Computed values

We ran r²SCAN+U on Ni7O8 (Fm-3m) and found that its maximum local magnetic moment is 1.66 μB, its volume magnetization μ0M is 0.00 T and its E(lowest non-FM order) − E(FM) is -106.6 meV per magnetic atom.
When beta-Mn2V2O7 (C2/m) is calculated with r²SCAN+U, the maximum local magnetic moment is 4.14 μB, the volume magnetization μ0M is 0.83 T and the E(lowest non-FM order) − E(FM) is 1 meV per magnetic atom. Measurements on Mn2V2O7 (alpha, triclinic, P-1) find an ordered moment of 5.19 μB (single crystal, for Mn, 4 K, single-crystal neutron diffraction refinement).
When Sr11EuBi12Cu12S36 (Pm) is calculated with r²SCANh (remark: the magnetic order is undecided), the maximum local magnetic moment is 6.89 μB and the volume magnetization μ0M is 0.05 T.
When CrTi2O5 (P-1) is calculated with r²SCAN+U, the maximum local magnetic moment is 2.44 μB, the volume magnetization μ0M is 0.00 T and the E(lowest non-FM order) − E(FM) is -12 meV per magnetic atom.
We ran HSE on LiY7Cu16O32 (P1) (remark: the magnetic order is undecided) and found that its maximum local magnetic moment is 0.77 μB and its volume magnetization μ0M is 0.08 T.
We ran r²SCAN on TaNi2Ru (Cmcm) and found that its maximum local magnetic moment is 0.33 μB, its volume magnetization μ0M is 0.18 T, its unsigned degree of spin polarisation at EF is 48 % and its E(lowest non-FM order) − E(FM) is 5 meV per magnetic atom.
When NaCu3Ru4O12 (Im-3) is calculated with r²SCAN, the maximum local magnetic moment is 1.05 μB, the volume magnetization μ0M is 0.35 T and the unsigned degree of spin polarisation at EF is 100 %.
We ran r²SCAN+rVV10 on beta-TiBr3 (P6_3/mcm) and found that its maximum local magnetic moment is 0.64 μB, its volume magnetization μ0M is 0.00 T and its E(lowest non-FM order) − E(FM) is -91 meV per magnetic atom.